First-principles data

1. ZrV5CN5 [#156], +2% isotropic strain within the (0001) plane: PBEsol density of states within about 0.4 eV of the Fermi level 0.501 states/eV per atom, energy relative to the unstrained cell 14.07 meV/atom, mean in-plane stress, positive in tension 12.13 GPa
2. NiFe [#69]: EAM (force field) volume 11.3 Å³/atom; vs experimental value: NiFe (P4/mmm): volume 11.49 Å³/atom (diffraction)
3. Ca3RhCrO6 [#167]: PBE+U calculated gap between filled and empty bands at the mesh's k-points, which can be wider than the band gap (0 if under 0.1 eV) 1.84 eV
4. CdZnNbVO7 [P1]: PBEsol0 calculated smallest direct gap 5.085 eV
5. ScAlN2 [P3m1]: GW (G0W0@PBE) calculated smallest direct gap 4.332 eV
6. ZrS [#129]: r²SCAN density of states within about 0.2 eV of the Fermi level 0.588 states/eV per atom, mean Fermi velocity 5.515 10⁵ m/s
7. CoNi3 [#166]: PBEsol volume 10.4 Å³/atom
8. Ba2LuMn4O8 [#65]: r²SCAN largest spin moment on one atom 4.210 μB
9. ZrMoO5 [#6]: PBEsol shortest distance from O to its first shell of neighbours 1.763 Å, longest distance from O to its first shell of neighbours 2.162 Å
10. zinc blende GaSb: SCAN (remark: without LO-TO splitting) top optical phonon 227 cm-1; vs experimental value: highest zone-centre phonon 226 cm⁻¹ (by Raman scattering, on a bulk sample)
11. Ag6AsPO8 [#195], under 8 GPa pressure: PBEsol (remark: doubtful) density of states within about 0.4 eV of the Fermi level 0.079 states/eV per atom
12. MnNi3 [P4/mmm], +1.6% uniaxial strain along [001]: MEAM (force field) volume 11.3 Å³/atom; vs experimental value: unstrained MnNi3 (Pm-3m): volume 11.60 Å³/atom (diffraction)